DFT results

Task: estimate the HSE12s result for ZrV3P2 (I4mm).
Answer: computed band-gap energy 0.0 eV

Q: What does HSE06 hybrid DFT give for Ca4Nb2S9 (P63/m)?
A: The computed band-gap energy is 2.5 eV.

Q: What does HSE06 hybrid DFT give for trigonal GeSi2 (P-3m1) (0.5 GPa)?
A: The computed band-gap energy is 1.1 eV.

Q: What does HSE06 hybrid DFT give for tetragonal Ba2LuAgO4 (barium lutetium silver oxide) (P4/mmm) (with the lattice vectors of Ba2ScAgO4)?
A: The computed band-gap energy is 2.6 eV.

Q: What does r2SCAN meta-GGA give for cubic BaZrO3 (Pm-3m) (+2% uniaxial strain along [001])?
A: The computed band-gap energy is 3.6 eV.
Experimentally, unstrained BaZrO3 (perovskite, Pm-3m) has a band gap of 5.0 eV (powder, optical spectroscopy).

Task: estimate the rVV10 result for monoclinic SrIn2I4 (strontium indium iodide) (C2/m) ((010) in-plane biaxial strain of -2.4%).
Answer: computed band-gap energy 2.2 eV

Q: What does HSEsol give for orthorhombic Ag2GeTe2Se (Cmc2_1)?
A: The computed band-gap energy is 0.6 eV.

Task: estimate the DSH+SOC result for monoclinic AuGeTaO5 (C2/c) (with the lattice vectors of AgGeTaO5).
Answer: computed band-gap energy 3.3 eV

Q: What does HISS+SOC give for orthorhombic Sc3SeP2 (Immm)?
A: The computed band-gap energy is 0.0 eV.

Q: What does DFT (PBEsol) give for Ba2MnH7 (Cm)?
A: The computed band-gap energy is 0.7 eV.

Q: What does r2SCAN meta-GGA give for trigonal InGaAlAs3 (indium gallium aluminum arsenide) (P3m1) (uniaxial [0001] strain of -1.5%)?
A: The computed band-gap energy is 0.7 eV.

Q: What does GW (G0W0@HSE06) give for orthorhombic KAuSe (potassium gold selenide) (Pnma)?
A: The computed band-gap energy is 3.4 eV.